Crystal	Symmetry	System	Functional	Remark	Result	measured
HfCoGe	Pnma	uniaxial strain ∥ [010]: +1%	BEEF-vdW	-	density of states within about 0.4 eV of the Fermi level 0.743 states/eV per atom; energy relative to the unstrained cell 0.803 meV/atom; uniaxial stress, positive in tension 1.594 GPa	-
Hg₅S₃Se₂	Cm	uniaxial strain ∥ [010]: +0.8%	DFT (PBEsol)	-	volume 27 Å³ per atom	-
TaPtSi	Pnma	+1.5% biaxial strain parallel to (001)	r2SCAN meta-GGA	-	lattice constant a 6.531 Å; lattice constant b 3.859 Å; lattice constant c 7.296 Å; density 14.60 g/cm³; mean distance to the nearest neighbour 2.465 Å; shortest distance from Pt to its first shell of neighbours 2.377 Å	TaPtSi (Pnma): a = 6.399, b = 3.815, c = 7.367 Å (powder XRD, on the paper's own axes)
Hg₂ZnTe₃	I4/mmm	-	DFT (PBEsol)	-	elastic constant C33 102.3 GPa; elastic constant C44 16.97 GPa; Poisson's ratio (Hill average) 0.329; longitudinal speed of sound in a polycrystal 3.152 km/s; transverse speed of sound in a polycrystal 1.592 km/s; elastic Debye temperature 180.1 K	-
MgAl₂Se₄	Ima2	C2 ordered phase	WC	doubtful: it includes the strain energy of another functional's geometry	energy relative to the P-42m order 27.43 meV/atom	-
RhNiCuAl	Pmmm	-	DFT (PBEsol)	-	density of states within about 0.2 eV of the Fermi level 0.419 states/eV per atom; mean Fermi velocity 3.483 10⁵ m/s	-
Rh₄NiCu	P3m1	uniaxial strain ∥ [0001]: -1.6%	r2SCAN meta-GGA	-	net magnetic moment 0.7 μB per atom	-
In₃AlSb₄	P1̄	C2/m-ordered, unlike-pair fraction 42%	optPBE-vdW	-	density of states within about 0.4 eV of the Fermi level 0.570 states/eV per atom	-